We ran PBE on scheelite KReO₄ and found that its average volume per atom is 18.4 Å³/atom. In experiments on KReO4 (I41/a), the volume is 16.92 Å³/atom (diffraction). When zirconium platinum arsenide (Zr₃Pt₃As₄) (I4̄3d, #220) is calculated with r²SCAN+rVV10, the average volume per atom is 18.4 Å³/atom. When intermetallic GdHg₆Sn (Fm3̄m, #225) is calculated with r²SCAN, the maximum local magnetic moment is 7.36 μ_B, the saturation magnetisation μ_0M_s is 0.46 T, the abs(P(EF)) is 11 % and the energy gain of the FM state over the most stable alternative spin configuration is 75 meV per magnetic atom. When MnGeTe₃ (R3̄, #148) is calculated with r²SCAN, the density is 5.70 g cm⁻³, the decomposition energy ΔEd (compound minus competing phases) is -2 meV/atom, the cohesive energy is 3.05 eV atom⁻¹ and the N(EF) is 0.42 per eV per atom. We ran r²SCAN+rVV10 on cesium rubidium potassium telluride (CsRbKTe₃) (Amm2, #38) and found that its average volume per atom is 46.9 Å³/atom. We ran r²SCANh on BaZnSiO4 (P63) and found that its net magnetic moment μ is 0.00 μ_B/atom. When Yb₂Be₂NiSi₂O₁₀ (P2₁/c, #14) is calculated with r²SCAN+U, the density is 6.23 g cm⁻³ and the decomposition energy ΔEd (compound minus competing phases) is -11 meV/atom. When lanthanum copper silicide (LaCuSi) (P6₃/mmc, #194) is calculated with r²SCAN, the density is 5.93 g cm⁻³, the cohesive energy is 4.83 eV atom⁻¹ and the N(EF) is 0.29 per eV per atom.